Simulation summary

## ordered ReS₁.₅Se₀.₅ (P3m1, trigonal)
PBE+D3(BJ) results
volume: 17.4 Å³/atom

## hcp zirconium
WC results
volume: 22.4 Å³/atom
measured: volume = 23.28 Å³/atom (diffraction)